Formula, Space group, Method, Result, experiment
NaBeSb, P4/nmm, PET-OMat-S+D3(BJ) (machine-learned potential), cell volume per atom 20.3 Å3/atom, NaBeSb (P63/mmc): volume = 23.10 Å³/atom (diffraction)
K2MgSiS4, I-42m, DFT-HSE06, calculated band gap 4.70 eV, -